DFT results

Task: estimate the PBE result for Re (Fm-3m).
Answer: bulk modulus 372 GPa
Experiment gives Re (hcp, P63/mmc) a bulk modulus of 372 GPa (earlier compression experiment).

Q: What does r²SCAN give for PdCs2C2 (P-3m1)?
A: The bulk modulus is 32 GPa.

Task: estimate the PET-OMAD-S (machine-learned potential) result for Ga2Al2SbAs3 (Pm).
Answer: bulk modulus 61 GPa

Q: What does MACE-MPA-0 (machine-learned potential) give for CaCdAsBr (P-6m2) (on the lattice of CaCdAsCl)?
A: The bulk modulus is 57 GPa.

Task: estimate the PBEsol result for NiTaSi (F-43m).
Answer: bulk modulus 203 GPa

Q: What does PET-OMat-S (machine-learned potential) give for ordered Hf0.125Ti0.875Si (Pm)?
A: The bulk modulus is 145 GPa.

Task: estimate the MACE-MPA-0 (machine-learned potential) result for VTiCSi (R3m).
Answer: bulk modulus 168 GPa

Q: What does PBE+D3(BJ) give for ScInO3 (P3m1)?
A: The bulk modulus is 105 GPa.

Q: What does PBE give for NbBaO2S (P4/mmm)?
A: The bulk modulus is 122 GPa.

Q: What does PET-MAD-S 1.6 (machine-learned potential) give for delta-HfN (on the lattice of ScN)?
A: The bulk modulus is 272 GPa.
As measured, unstrained HfN (Fm-3m) has a bulk modulus of 260 GPa.

Task: estimate the PET-OMat-S (machine-learned potential) result for Ir2CoSi6 (I4/mmm).
Answer: bulk modulus 163 GPa

Task: estimate the PET-OMAD-S (machine-learned potential) result for CsPbClI2 (Pmmm).
Answer: bulk modulus 17 GPa

Q: What does PBEsol give for In3Na (Pm-3m)?
A: The bulk modulus is 35 GPa.

Task: estimate the optB86b-vdW result for Ni (Fm-3m).
Answer: bulk modulus 212 GPa
When it is measured, the bulk modulus is 190 GPa (fcc).

Q: What does PET-OMAD-S (machine-learned potential) give for InPd2Ge (Pmn21)?
A: The bulk modulus is 120 GPa.

Task: estimate the MACE-MPA-0 (machine-learned potential) result for AlScLa2O6 (Fm-3m).
Answer: bulk modulus 179 GPa

Task: estimate the PET-OMat-S (machine-learned potential) result for RhRu3N (Pm-3m).
Answer: bulk modulus 275 GPa

Task: estimate the SevenNet-0 (machine-learned potential) result for ordered Sc0.75Ga0.25N (R-3m).
Answer: bulk modulus 212 GPa

Task: estimate the rVV10 result for C (Fd-3m).
Answer: bulk modulus 423 GPa
Experimentally, it has a bulk modulus of 442 GPa (diamond, isothermal).

Task: estimate the PBE+D3(BJ) result for 1T-ZrSe2 (P-3m1) (on the lattice of SnSe2).
Answer: bulk modulus 30 GPa

Q: What does PBE+rVV10L give for Pt (Fm-3m)?
A: The bulk modulus is 262 GPa.
Measurements on it find a bulk modulus of 279 GPa.

Task: estimate the PBEsol result for ordered In0.2Al0.8N (R-3m).
Answer: bulk modulus 242 GPa

Task: estimate the MEAM (force field) result for MnCo3 (P-6m2).
Answer: bulk modulus 184 GPa

Task: estimate the PBE result for YN (P63/mmc) (started as NiAs type).
Answer: bulk modulus 146 GPa

Q: What does MACE-MPA-0 (machine-learned potential) give for ordered InSb0.75P0.25 (P-43m)?
A: The bulk modulus is 44 GPa.

Q: What does PBE+D3(BJ) give for CaMg2Cl6 (C2/m)?
A: The bulk modulus is 21 GPa.

Q: What does PBEsol give for Al3Cu (P4/mmm)?
A: The bulk modulus is 98 GPa.

Task: estimate the SevenNet-0 (machine-learned potential) result for Al2AgPtRu2 (P4mm) (remark: doubtful: it relaxed to a cell whose proportions differ from the given one's by over 8%).
Answer: bulk modulus 199 GPa

Task: estimate the SevenNet-0 (machine-learned potential) result for InGaAlN3 (Cm).
Answer: bulk modulus 165 GPa

Task: estimate the PET-OMAD-S (machine-learned potential) result for Al2InSbAs2 (Imm2).
Answer: bulk modulus 56 GPa

Task: estimate the LDA result for Zn2MgSe3 (Imm2).
Answer: bulk modulus 64 GPa

Task: estimate the MACE-MPA-0 (machine-learned potential) result for wurtzite AlP.
Answer: bulk modulus 92 GPa
Measurements on AlP (F-43m) find a bulk modulus of 95 GPa.